Simulation summary

Crystal; Space group; System; Method; Remark; Result; experiment
Ba3Mg2Cu2Sb4; P-3m1; Sr_Ba (12-fold site), 1 in 12; DSH; -; "calculated widest gap in the density of states around E_F 0.772 eV; calculated E_gap (HOMO-LUMO) 0.772 eV"; -
Ag2AlBO4; I-4; In_Al, 1 in 4; DD-RSH-CAM; -; "calculated widest gap in the density of states around E_F 3.422 eV; calculated E_gap (HOMO-LUMO) 3.422 eV"; -
Ag2In2STe3; C2; Cl_S, 1 in 4; SCAN+rVV10; -; "calculated widest gap in the density of states around E_F 0.376 eV; calculated E_gap (HOMO-LUMO) 0.000 eV"; -
MgZn2O3; C2221; Ca substituting for Mg, 1 in 8; evGW0@PBEsol; -; "calculated widest gap in the density of states around E_F 3.190 eV; calculated E_gap (HOMO-LUMO) 3.190 eV"; MgZn2O3 (alloy, P63mc): band gap 3.99 eV (film, optical transmission)
lanthanum scandium oxide; P-6m2; V_O^{0}, 45-atom cell; DFT-LDA; -; "calculated widest gap in the density of states around E_F 1.266 eV; calculated E_gap (HOMO-LUMO) 0.000 eV"; undoped LaScO3 (Pnma): band gap 6.0 eV (onset of optical conductivity)
InAl4N5; I-4; C substituting for N (next to 3 Al and 1 In), 1 in 20; PBE0-1/3; doubtful: the cell isn't fully relaxed; "calculated widest gap in the density of states around E_F 2.931 eV; calculated E_gap (HOMO-LUMO) 2.931 eV; total spin magnetic moment of the cell 1 μB; largest local spin magnetic moment μ_spin 0.431 μB"; Al0.8In0.2N (alloy, P63mc): band gap 4.44 eV (film, in the basal plane, 300 K, spectroscopic ellipsometry)
Sr2CaWN4; Pmn2_1; Ca_W^{0}, 32-atom cell; r2SCAN meta-GGA; doubtful; calculated widest gap in the density of states around E_F 1.508 eV; -
KPbIrH6; P3m1; neutral Pb vacancy, 72-atom cell; TASK; -; "calculated widest gap in the density of states around E_F 2.446 eV; calculated E_gap (HOMO-LUMO) 0.000 eV"; -
Sn2Ge2STe3; Pm; -; DD-PBE0; -; "calculated widest gap in the density of states around E_F 0.665 eV; calculated E_gap (HOMO-LUMO) 0.665 eV"; -
antifluorite dimagnesium silicide; -; -; CAM-B3LYP; -; "calculated widest gap in the density of states around E_F 3.139 eV; calculated E_gap (HOMO-LUMO) 3.139 eV"; band gap 0.77 eV (antifluorite, 0 K, indirect)
BaAlBO3F2; P63/m; neutral F vacancy, 48-atom cell; HSE06 hybrid DFT; -; "calculated widest gap in the density of states around E_F 4.964 eV; calculated E_gap (HOMO-LUMO) 1.875 eV; total spin magnetic moment of the cell 1 μB; largest local spin magnetic moment μ_spin 0.038 μB"; undoped BaAlBO3F2 (P-62c): optical gap 7.52 eV (UV absorption edge)
chalcopyrite zinc tin diarsenide; -; -; evGW@r2SCAN; -; "calculated widest gap in the density of states around E_F 0.564 eV; calculated E_gap (HOMO-LUMO) 0.564 eV"; band gap 0.73 eV (chalcopyrite, at Γ)